Computed values

hexagonal Sn2Fe3Cr3 in P-6m2; PET-OMat-S (machine-learned potential); ΔEf 0.20 eV/atom
tetragonal Mo2WReO12 in I4mm, -1.2% uniaxial strain along [001]; MACE-MPA-0 (machine-learned potential); strain energy per atom 0.876 meV/atom; uniaxial tensile stress (negative in compression) -1.685 GPa
cubic barium titanate in Pm-3m; MS2 (remark: doubtful: it includes the strain energy of another functional's geometry); ΔEf -3.20 eV/atom; vs experiment: BaTiO3 (P4mm): formation enthalpy = -394.8 kcal/mol
monoclinic GaInAs2 in C2, C2 order; PET-OMAD-S (machine-learned potential); volume 25.4 Å³ per atom
monoclinic Al2GaIn2P5 in Cm, +0.75% biaxial strain in the (100) plane; DFT-PBEsol; volume 22.4 Å³ per atom
MoTaSe4, two-dimensional (2D) nanosheet, +3% uniaxial strain in its plane, at right angles to a shortest lattice vector, other dimensions held; rev-vdW-DF2; work function φ 5.67 eV
wurtzite CdSe in P63mc, +1% uniaxial strain along [0001]; DFT-PBEsol; average strain perpendicular to the loading direction -0.315 %
hexagonal rhenium trioxide in P6_322, +3% biaxial strain in the (0001) plane; DFT-PBEsol; a 4.993 Å; length of lattice vector c 4.352 Å; ρ 8.278 g/cm³; ⟨dNN⟩ 1.901 Å; min. Re–1NN distance 1.901 Å; longest Re bond length in the first coordination shell 1.901 Å; vs experiment: unstrained ReO3 (P6322): a = 4.848, c = 4.48 Å; unstrained ReO3 (Pm-3m): density = 7.43 g/cm³
CdSn2CuO4 in P4mm, at 3 GPa; rev-vdW-DF2; volumetric strain -7.546 %
In3AlPAs3 in R3m, -0.75% biaxial strain in the (0001) plane; DFT (LDA); out-of-plane strain normal to (0001) 0.458 %
tetragonal NbTiSr2O6 in P4/mmm, +2.4% biaxial strain in the (110) plane, other dimensions held; DFT-PBEsol; ⟨dNN⟩ 2.167 Å; min. Ti–1NN distance 1.969 Å; longest Ti bond length in the first coordination shell 2.033 Å
trigonal WSSe in P-3m1; optB88-vdW; computed band gap Eg 0.85 eV; vs experiment: WSSe (P3m1): optical gap = 1.84 eV (film, 1 layer, photoluminescence band centre)
trigonal Ga2CS in P3m1, +3% biaxial strain in the (0001) plane; HSE06@PBE; computed lowest direct bandgap 1.643 eV
monoclinic MnHf9O20 in C2/m; DFT-r2SCAN; maximum local spin moment 2.950 Bohr magnetons
trigonal TaNF in P3m1; rev-vdW-DF2; ΔEf -1.59 eV/atom
monoclinic RuHfSr2O6 in C2/m, +4.5% biaxial strain in the (001) plane; DFT-r2SCAN; magnetic moment 0.20 μ_B/atom